Simulation summary

## Ga2Al2SnO8 (C2/m)
r2SCAN results
average electron effective mass: 0.34 m_e

## KBiZr2O6 (#25), at 7.5 GPa
MACE-MPA-0 (machine-learned potential) results
cell volume per atom: 14.3 Å³/atom

## Sb4Bi3Br3 (C2/m), at 2 GPa
PBEsol results
remark: doubtful
electronic DOS in a window of about ±0.2 eV centered on the Fermi energy: 0.411 states/eV per atom

## Be15V6Ni8 (#225)
PBE results
magnetic moment: 0.00 Bohr magnetons per atom

## Na2FeCdAs2 (#115), spins alternating (001) planes
PBEsol results
electronic DOS in a window of about ±0.4 eV centered on the Fermi energy: 0.625 states/eV per atom
maximum atom-resolved spin moment: 2.899 μ_B
total energy with respect to the ferromagnetically initialised solution: -37.97 meV per Fe atom

## InScO3 (#156)
WC results
remark: without LO-TO splitting
highest Γ-point phonon frequency: 557 cm-1

## Te3O4 (#47), at 2 GPa
PBE+D3(BJ) results
lattice parameter a: 5.443 Å
lattice parameter b: 6.285 Å
lattice parameter c: 8.447 Å
density: 5.135 g/cm^3
average nearest-neighbor distance: 2.077 Å
shortest Te–neighbor distance in the first coordination shell: 1.988 Å

## rhombohedral GeTe
HSE06@PBE results
calculated energy gap: 0.85 eV
observed: band gap = 0.6 eV (distorted rock salt)

## B2 TiCu, started as P4/mmm
PBEsol results
remark: doubtful
spin polarization P close to the Fermi level: -4.42 %

## NaLiS2 (P63/mmc)
HSE06 results
calculated lowest direct bandgap: 2.021 eV

## w-BN, +3% uniaxial strain along [0001]
PBE+D3(BJ) results
remark: without LO-TO splitting
highest Γ-point phonon frequency: 1099 cm-1
observed: unstrained BN (hexagonal, AA' stacking, P63/mmc): highest zone-centre phonon = 1366 cm⁻¹ (Raman spectroscopy)

## Mg3S2Se (#146)
PBE+D3 results
average electron effective mass: 0.23 m_e

## CuNiAuZn (#216)
PBEsol results
density: 12.22 g/cm^3
average nearest-neighbor distance: 2.570 Å
lattice parameter a: 5.935 Å
average Cu-site bond length (8 nearest neighbors): 2.570 Å

## BaPbHf2O6 (P4/mmm)
GW (G0W0@PBE) results
calculated lowest direct bandgap: 4.174 eV

## Li4AgCl5 (#166), +1% uniaxial strain along [11-20]
LDA results
remark: doubtful
harmonic average of the effective mass of holes over crystal directions: 2.268 m_e

## B2NP (#25)
rev-vdW-DF2 results
cell volume per atom: 12.4 Å³/atom

## In2AsP (#115), -1% uniaxial strain along [001]
PBE results
lowest zone-center optical phonon frequency (negative if imaginary): 56.79 cm-1

## AlSbO4 (#186)
PBE results
density: 2.441 g/cm^3
average nearest-neighbor distance: 1.767 Å
lattice parameter a: 5.894 Å
lattice parameter c: 9.621 Å
average Sb-site bond length (4 nearest neighbors): 1.860 Å

## CaMgCuO3 (#44), at 8 GPa
MACE-MPA-0 (machine-learned potential) results
cell volume per atom: 10.9 Å³/atom

## 24R-ZnS, +2% uniaxial strain along [0001]
PBEsol results
average electron effective mass: 0.17 m_e
observed: unstrained ZnS (phase not stated): electron mass = 0.28 m_e (at Γ)

## K2HgTiTe4 (#121), -4.5% biaxial strain in the (001) plane, other dimensions held
PBE results
total energy per atom referenced to zero strain: 20.26 meV per atom
half-trace of the in-plane stress tensor (compression negative): -2.269 GPa

## hexagonal close-packed Ag, +3% biaxial strain in the (0001) plane
PBEsol results
lattice parameter a: 2.957 Å
lattice parameter c: 4.572 Å
density: 10.35 g/cm^3
average nearest-neighbor distance: 2.853 Å
shortest Ag–neighbor distance in the first coordination shell: 2.853 Å
longest Ag–X distance (X = first-shell neighbor): 2.957 Å
observed: unstrained Ag (Fm-3m): density = 10.5 g/cm³ (pure); unstrained Ag (P63/mmc): a = 2.93, c = 4.79 Å (diffraction)

## MoSeTe (R3m)
PET-OMat-S+D3(BJ) (machine-learned potential) results
ΔEf: -0.46 eV/atom

## CuNi3 (Pm-3m), at 4 GPa
MACE-MPA-0 (machine-learned potential) results
lowest zone-center optical phonon frequency (negative if imaginary): 185.0 cm-1

## BeGeBi2 (#156)
SCAN results
remark: doubtful: it includes the strain energy of another functional's geometry
ΔEf: 0.27 eV/atom

## RbCs3BrICl2 (#123)
PBEsol results
C33: 31.69 GPa
C44: 3.27 GPa

## CdMnTe2 (#8)
mBJ results
maximum atom-resolved spin moment: 4.149 μ_B

## Sr2CaCl6 (#139)
HSE06@PBE results
calculated lowest direct bandgap: 5.728 eV

## Sn2GePb7 (#44)
r2SCAN results
ΔEf: 0.17 eV/atom

## NiPd (#12)
EAM (force field) results
Voigt–Reuss–Hill shear modulus: 44.44 GPa
modulus of elasticity (Hill average): 121.7 GPa
ν_VRH: 0.369
longitudinal wave speed cL in a polycrystal: 4.529 km s⁻¹
S-wave velocity of the polycrystalline material: 2.062 km s⁻¹
Debye characteristic temperature from elastic data: 293.4 K

## K4Ag2AsBi (Amm2), +3% biaxial strain in the (001) plane
PBEsol results
remark: without LO-TO splitting
highest Γ-point phonon frequency: 214 cm-1

## AgCuAu2Sn2 (#71), +1% biaxial strain in the (010) plane
PBE results
lattice parameter a: 4.068 Å
lattice parameter b: 4.219 Å
lattice parameter c: 13.98 Å
density: 11.11 g/cm^3
average nearest-neighbor distance: 2.796 Å
shortest Sn–neighbor distance in the first coordination shell: 2.808 Å